First-principles data

## 3C-SiC (space group F-43m), -1.5% biaxial strain in the (111) plane
EDIP (force field) results
volume: 10.1 Å³/atom
experiment: unstrained SiC (F-43m): volume 10.35 Å³/atom (diffraction)

## FeMnGe2 (space group P6/mmm, #191)
DFT-LDA results
formation energy: -0.18 eV/atom

## NiTi3O6 (space group R3, #146)
DFT (PBE) results
volume: 10.4 Å³/atom

## W3Ge2Si4 (space group Cm, #8), +2.25% (001) biaxial strain
DFT (r2SCAN) results
lattice constant a: 8.760 Å
lattice constant b: 3.323 Å
lattice constant c: 9.703 Å
density: 10.33 g/cm³
mean distance to the nearest neighbour: 2.630 Å
shortest distance from Ge to its first shell of neighbours: 2.629 Å